{"formula": "Hf4ZrRh", "sg": "P4/mmm, tetragonal", "case": "uniaxial strain ε = +1% along [001]", "xc": "DFT (r2SCAN)", "lattice constant a [Å]": 3.211, "lattice constant c [Å]": 12.05, "density [g/cm³]": 12.13, "mean distance to the nearest neighbour [Å]": 2.964, "shortest distance from Rh to its first shell of neighbours [Å]": 2.807, "longest distance from Rh to its first shell of neighbours [Å]": 2.807}
{"formula": "MnMo7", "sg": "P4/mmm, tetragonal", "case": "+1.6% equibiaxial strain in (100), other strain components zero", "xc": "DFT (PBEsol)", "mean distance to the nearest neighbour [Å]": 2.693, "shortest distance from Mn to its first shell of neighbours [Å]": 2.691, "longest distance from Mn to its first shell of neighbours [Å]": 2.721}
{"formula": "TcCuF6", "sg": "R-3", "case": "+1.5% biaxial strain in the (0001) plane", "xc": "SevenNet-0 (machine-learned potential)", "volume [Å³/atom]": 14.5}
{"formula": "double perovskite Sr2YTaO6", "case": "pressurized to 12 GPa", "experiment": "Sr2YTaO6 (P21/c) at ambient pressure: optical gap = 4.7 eV (at room temperature, from the onset of optical absorption)", "xc": "MS-PBEl", "calculated smallest direct gap [eV]": 4.380}
{"formula": "Zn2In2GaGe", "sg": "P1, triclinic", "case": "(001) in-plane biaxial strain of -0.8%", "xc": "DFT (r2SCAN)", "density of states within about 0.2 eV of the Fermi level [states/eV per atom]": 0.313, "energy relative to the unstrained cell [meV/atom]": 0.969, "mean in-plane stress, positive in tension [GPa]": -0.978}
{"formula": "C10H12N2O4", "sg": "P-1", "xc": "PBEsol+D3(BJ)", "remark": "doubtful", "mean electron effective mass [m_e]": 4.08}
{"formula": "CI5NS2", "sg": "P-1", "xc": "PET-MAD-S 1.6+D3(BJ) (machine-learned potential)", "remark": "doubtful: it relaxed to a cell whose proportions differ from the given one's by over 8%", "shear modulus (Hill average) [GPa]": 3.59, "Young's modulus (Hill average) [GPa]": 9.37, "Poisson's ratio (Hill average)": 0.307}
{"formula": "BeMg3S2Se2", "sg": "R3m, rhombohedral", "case": "(10-10) in-plane biaxial strain of -2.25%", "xc": "TASK", "hole mass (harmonic mean over directions) [m_e]": 0.746}
{"formula": "KInSe2", "sg": "R-3m, rhombohedral", "case": "using the AgInSe2 cell parameters", "xc": "SevenNet-l3i5 (machine-learned potential)", "shear modulus (Hill average) [GPa]": 23.52, "Young's modulus (Hill average) [GPa]": 64.93, "elastic constant C11 [GPa]": 118.9, "elastic constant C12 [GPa]": 75.66, "elastic constant C13 [GPa]": 80.91, "elastic constant C33 [GPa]": 103.6}
{"formula": "BaCa2Sn", "sg": "Cmcm, orthorhombic", "xc": "hybrid DFT (HSE06)", "calculated band gap [eV]": 0.00}
{"formula": "MnNi7", "sg": "Fm-3m", "case": "at 16 GPa", "xc": "PBEsol+SOC", "net magnetic moment [μB/atom]": 0.92}
{"formula": "CBr4", "sg": "Fdd2, orthorhombic", "xc": "rev-vdW-DF2", "mean electron effective mass [m_e]": 1.47}
{"formula": "LaScPtCoZn4", "sg": "Amm2, orthorhombic", "xc": "PET-OMat-S (machine-learned potential)", "formation energy [eV/atom]": -0.43}
{"formula": "BaLaMn2S5", "sg": "P4/mmm, tetragonal", "case": "(001) in-plane biaxial strain of +0.75%", "xc": "hybrid DFT (HSE06)", "net magnetic moment [μB/atom]": 1.00}
{"formula": "Co8P8Te5Se3", "sg": "P1, triclinic", "case": "(001) in-plane biaxial strain of -2%", "xc": "PET-OMAD-S (machine-learned potential)", "energy relative to the unstrained cell [meV/atom]": 13.42, "mean in-plane stress, positive in tension [GPa]": -7.096}
{"formula": "CsCr5Se8", "sg": "C2/m", "case": "at 0.5 GPa", "xc": "DFT (PBEsol)", "volume [Å³/atom]": 21.1}